First-principles data

Task: estimate the DFT (r2SCAN) result for Fe3Cd [P42/mcm, #132].
Answer: V/N 14.0 Å³ per atom

Q: What does DFT (r2SCAN) give for TaNi6Be [Fm-3m, #225]?
A: The V/N is 11.0 Å³ per atom.

Q: What does HSE06+D3 give for GaSI [Pca21, #29]?
A: The V/N is 29.1 Å³ per atom.

Task: estimate the r2SCAN+rVV10 result for V14Mo14O76Te [R3, #146].
Answer: V/N 13.9 Å³ per atom

Q: What does hybrid DFT (HSE06) give for BaBON [R3c]?
A: The V/N is 15.5 Å³ per atom.

Q: What does DFT (r2SCAN) give for Sr4Zn4Ge19 [I-43m, #217]?
A: The V/N is 22.1 Å³ per atom.

Q: What does hybrid DFT (HSE06) give for CuBe4Te3SeI [P1, #1]?
A: The V/N is 22.2 Å³ per atom.

When BiO2 (P21/m) is measured, the volume is 23.80 Å³/atom (298 K, diffraction).
Task: estimate the DFT (r2SCAN) result for BiO2 [Pbcn, #60].
Answer: V/N 14.6 Å³ per atom

Task: estimate the DFT (r2SCAN) result for ReNiSiP [P63mc].
Answer: V/N 13.3 Å³ per atom

Q: What does r2SCAN+rVV10 give for Mg2Sn3Se8 [P4332, #212]?
A: The V/N is 26.4 Å³ per atom.

Q: What does r2SCAN+rVV10 give for NiPd3Te4Se4 [P3m1, #156]?
A: The V/N is 21.5 Å³ per atom.

Task: estimate the hybrid DFT (HSE06) result for CuAlI4 [I-4, #82].
Answer: V/N 41.2 Å³ per atom

Q: What does DFT (r2SCAN) give for Ir7Al6Si8 [Im-3m, #229]?
A: The V/N is 14.9 Å³ per atom.

Q: What does hybrid DFT (HSE06) give for ZnSc2O4 [Fd-3m, #227]?
A: The V/N is 11.9 Å³ per atom.

Q: What does DFT-LDA give for Ac2Pd6Si [Pmmn, #59]?
A: The V/N is 18.5 Å³ per atom.

Measurements on PbO (P4/nmm) find a volume of 19.88 Å³/atom (300 K, diffraction).
Q: What does HSE06+D3 give for PbO [P4/ncc, #130]?
A: The V/N is 20.7 Å³ per atom.